Comparing methods with experiment: band gap

ZrTe5 (Cmcm): expt.: 0.01 eV (single crystal, approximate, chemical vapour transport grown, resistivity peak at 145 K); 0.07 eV (optical gap, single crystal, sample B, sample-dependent absorption onset, optical conductivity) | calculated: LDA 0.00 eV; HSE06 0.00 eV; r2SCAN 0.00 eV
eta-Fe5Si3: expt.: 0 eV (metallic, no gap) | calculated: RPBE 0.00 eV; r2SCAN 0.00 eV; LDA 0.00 eV
Rb2Au2P2Se6 (C2/m): expt.: 1.95 eV (powder, 295 K, diffuse reflectance absorption edge) | calculated: optB86b-vdW 0.90 eV; HSE06 1.76 eV; r2SCAN+rVV10 1.31 eV
Mo8P5 (Pm): expt.: 0 eV (a metal, no gap) | calculated: PBE 0.00 eV; r2SCAN 0.00 eV
CeNi2Al3 (P6/mmm): expt.: 0 eV (metallic, no gap) | calculated: PBE 0.00 eV; r2SCAN 0.00 eV; PBEsol 0.00 eV
Ag3Sn (Pmmn): expt.: 0 eV (a metal, no gap) | calculated: LDA 0.00 eV; PW91 0.00 eV; r2SCAN+D3(BJ) 0.00 eV
alpha-quartz GeO2 (P3121): expt.: 6.6 eV (hexagonal, quartz type) | calculated: mBJ 5.87 eV; PBE 3.22 eV; LDA 3.42 eV
Th7Fe3 (P63mc): expt.: 0 eV (D10_2, a metal, no gap) | calculated: r2SCAN 0.00 eV; PBE 0.00 eV